Task: estimate the DD-RSH-CAM result for Rb$_{3}$K$_{3}$OSe$_{2}$ in Fmm2 (at the lattice parameters of Rb$_{3}$K$_{3}$OTe$_{2}$).
Answer: theoretical lowest direct bandgap 2.755 eV

Q: What does PBEsol+SOC give for ThNBr in P4/nmm?
A: The theoretical lowest direct bandgap is 2.347 eV.

Task: estimate the HSE06 result for SiS$_{2}$ in P3$_{2}$21.
Answer: theoretical lowest direct bandgap 3.705 eV

Q: What does HSE06 give for HfSnGe$_{2}$O$_{8}$ in P2/m?
A: The theoretical lowest direct bandgap is 3.265 eV.

Q: What does PBEsol give for Ga$_{2}$Al$_{2}$N$_{3}$P in Cmm2 (+1.5% biaxial (001) strain at constant perpendicular cell length)?
A: The theoretical lowest direct bandgap is 0.225 eV.

Task: estimate the RS-DDH result for In$_{3}$GaP$_{2}$As$_{2}$ in Amm2.
Answer: theoretical lowest direct bandgap 0.607 eV

Q: What does CAM-B3LYP give for Ge$_{2}$As$_{2}$Te$_{5}$ in P$\bar{3}$m1 (uniaxial strain ε = -2.25% along [11$\bar{2}$0]) (remark: doubtful)?
A: The theoretical lowest direct bandgap is 2.367 eV.

Q: What does HSE06 give for ZnHfSiO$_{5}$ in C2/c?
A: The theoretical lowest direct bandgap is 5.687 eV.

Q: What does HSE03 give for YCuSSe in P3m1?
A: The theoretical lowest direct bandgap is 2.602 eV.

Q: What does sX-LDA give for SnGeS$_{4}$ in I$\bar{4}$ (+4.5% (100) biaxial strain)?
A: The theoretical lowest direct bandgap is 2.687 eV, the strain-induced change in total energy is 19.00 meV per atom and the half-trace of the in-plane stress tensor (compression negative) is 2.215 GPa.

Q: What does r2SCAN give for Ge6SSe3Te2 in Pmm2?
A: The theoretical lowest direct bandgap is 0.169 eV.

Task: estimate the revM11 result for P2Se in P21/m (+0.75% biaxial strain in the (001) plane).
Answer: theoretical lowest direct bandgap 4.660 eV

Task: estimate the RS-DDH result for CdGa$_{4}$P$_{4}$S in R3m.
Answer: theoretical lowest direct bandgap 2.249 eV

Task: estimate the TASK result for Ag$_{2}$InGaTe$_{4}$ in I$\bar{4}$ (under an applied pressure of 8 GPa).
Answer: theoretical lowest direct bandgap 1.541 eV
Measurements on AgGa0.5In0.5Te2 (alloy, I-42d) find a band gap of 1.16 eV (film, 295 K, optical absorption edge).

Q: What does HSE06 give for FrAu$_{3}$S$_{2}$ in P$\bar{3}$m1?
A: The theoretical lowest direct bandgap is 3.225 eV.

Q: What does DD-r2SCANH give for Cd$_{2}$Zn$_{3}$S$_{2}$Te$_{3}$ in R3m (under an applied pressure of 1 GPa)?
A: The theoretical lowest direct bandgap is 1.240 eV.

Task: estimate the HSE06 result for LaLuSi$_{2}$O$_{7}$ in C2 (at the lattice parameters of YLuSi$_{2}$O$_{7}$).
Answer: theoretical lowest direct bandgap 6.759 eV

Q: What does RS-DDH give for AlPS$_{4}$ in I222?
A: The theoretical lowest direct bandgap is 4.445 eV.

Task: estimate the GW (G0W0@HSE06) result for chalcopyrite ZnGeAs2 in I-42d (-3% uniaxial strain along [100]).
Answer: theoretical lowest direct bandgap 1.257 eV
Experimentally, unstrained ZnGeAs2 (I-42d) has a band gap of 1.15 eV.

Q: What does HSE06 give for In$_{4}$Ga$_{3}$AlSb$_{8}$ in P$\bar{4}$m2?
A: The theoretical lowest direct bandgap is 0.541 eV.

Task: estimate the AM05 result for Mg$_{3}$ZnO$_{4}$ in Cmmm (under an applied pressure of 4 GPa).
Answer: theoretical lowest direct bandgap 3.483 eV

Q: What does HSE06 give for Ag3TiF7 in R3m (+2% uniaxial strain along [11-20], other dimensions held)?
A: The theoretical lowest direct bandgap is 3.482 eV.

Q: What does HISS give for KBiIn$_{2}$I$_{5}$Cl in P1?
A: The theoretical lowest direct bandgap is 3.111 eV, the direction-averaged hole mass m$_{h}$ (harmonic mean) is 1.751 m_0, the VRH shear modulus G is 2.21 GPa, the E$_{VRH}$ is 6.18 GPa, the Poisson's ratio (Voigt–Reuss–Hill average) is 0.398 and the longitudinal acoustic velocity (polycrystalline average) is 1.766 km/s.

Task: estimate the PBEsol result for Y2Ga2Al3As7 in R3m.
Answer: theoretical lowest direct bandgap 0.813 eV